Calculated properties

Within DFT-r2SCAN, LuSeF (space group I4/mmm) is found to have a V/N of 24 Å³/atom. Li<sub>2</sub>ZnC<sub>2</sub>O<sub>6</sub> (space group P1) was studied in DFT-HSE06, where its V/N equals 11 Å³/atom. Cs2ThI6 (space group P-3m1) was studied in DFT-PBE, where its V/N equals 52 Å³/atom. Within r2SCAN+U, CdMnO2 (space group C2/m) is found to have a V/N of 12 Å³/atom. When Zn2CaAs2 (P-3m1) is measured, the volume is 21.03 Å³/atom (diffraction). Within r2SCANh, Zn<sub>2</sub>CaAs<sub>2</sub> (space group P-3m1) is found to have a V/N of 21 Å³/atom. SnCaF<sub>4</sub> (space group P4/nmm) was studied in r2SCAN+rVV10, where its V/N equals 14 Å³/atom. Within DFT-r2SCAN, RhSr<sub>2</sub> (space group I4/mcm) is found to have a V/N of 31 Å³/atom. Within DFT-r2SCAN, AlMgLiAs<sub>2</sub> (space group P-4m2) is found to have a V/N of 21 Å³/atom. Ga<sub>2</sub>CuLiSe<sub>4</sub> (space group I-4) was studied in DFT-r2SCAN, where its V/N equals 22 Å³/atom. Within DFT-PBE, SrN<sub>2</sub> (space group I4/mmm) is found to have a V/N of 15 Å³/atom. OsAgF<sub>6</sub> (space group R-3) was studied in DFT-r2SCAN, where its V/N equals 15 Å³/atom. LiMnPO<sub>4</sub>·6H<sub>2</sub>O (space group R3c) was studied in r2SCAN+U+rVV10, where its V/N equals 8 Å³/atom. Measurements on ThGeO4 (I41/amd) find a volume of 14.24 Å³/atom (diffraction). ThGeO<sub>4</sub> (space group I4<sub>1</sub>/a) was studied in r2SCAN+rVV10, where its V/N equals 13 Å³/atom. Within r2SCAN+rVV10, BiMn<sub>2</sub>UN (space group P2<sub>1</sub>/m) is found to have a V/N of 19 Å³/atom. Within DFT-r2SCAN, Pd<sub>3</sub>CaS<sub>4</sub> (space group Pm-3n) is found to have a V/N of 18 Å³/atom. In experiments on NaBiO2 (C2/c), the volume is 15.60 Å³/atom (diffraction). Within rev-vdW-DF2, NaBiO2 (space group Pm) is found to have a V/N of 15 Å³/atom.